Calculated properties

Task: estimate the optB86b-vdW result for CsTbCdSe₃ (Cmcm, orthorhombic).
Answer: atomic volume 31.0 Å^3/atom
In the lab, it shows a volume of 31.23 Å³/atom (153 K, diffraction).

Task: estimate the PBE0 result for Gd₄GaSbS₉ (Aea2, orthorhombic).
Answer: E_f -1.73 eV atom⁻¹

Q: What does DFT-HSE06 give for infinite-layer LaNiO₂?
A: The atomic volume is 13.1 Å^3/atom.

Task: estimate the SCAN result for Li2In2SiS6 (Cc).
Answer: lattice parameter a 12.153 Å, lattice constant b 7.053 Å, cell length c 12.129 Å and unit-cell angle β 110.11 deg
As measured, Li2In2SiS6 (Cc) has a = 12.074, b = 7.022, c = 12.08 Å (single crystal, 296 K, single-crystal diffraction, on the paper's own axes).

Q: What does PBE0 give for RhAs₃ (Im3̄, cubic)?
A: The E_f is -0.62 eV atom⁻¹.

Q: What does MS2 give for rhombohedral Sb₂Te₃?
A: The E_f is -0.11 eV atom⁻¹.
When Sb2Te3 (R-3m) is measured, the formation enthalpy is -56.5 kJ/mol, or -0.117 eV/atom (rhombohedral, 298 K).

Task: estimate the PBE+D3 result for Li₂GeO₃ (Cmc2₁, orthorhombic) (remark: the highest of several in any direction).
Answer: zone-center LO phonon frequency 871 1/cm

Task: estimate the DFT (LDA) result for fluorite-type PbF₂.
Answer: longitudinal wave velocity v_l 3.83 km/s, shear sound velocity 1.75 km/s and Debye temperature (Θ_D) 231 K
In experiments on PbF2 (Fm-3m), the longitudinal speed of sound is 3.431 km/s (fluorite, 300 K, Hill average of single-crystal elastic constants, ultrasonic pulse), the transverse speed of sound is 1.7 km/s (fluorite, single crystal, 298 K, Hill average of single-crystal constants, resonance) and the Debye temperature is 225 K (cubic, single crystal).

Task: estimate the BEEF-vdW result for lacunar spinel GaNb₄S₈.
Answer: E_f -1.02 eV atom⁻¹

Q: What does PBE0 give for NaSi₃BO₈ (P1̄, triclinic)?
A: The calculated band gap is 7.84 eV.

Task: estimate the DFT-r2SCAN result for B20 MnSi (P2₁3, cubic).
Answer: atomic volume 11.8 Å^3/atom
As measured, MnSi (P213) has a volume of 11.84 Å³/atom (diffraction).

Task: estimate the rVV10 result for livingstonite (HgSb₄S₈).
Answer: atomic volume 25.0 Å^3/atom
Measurements on it find a volume of 24.64 Å³/atom (diffraction).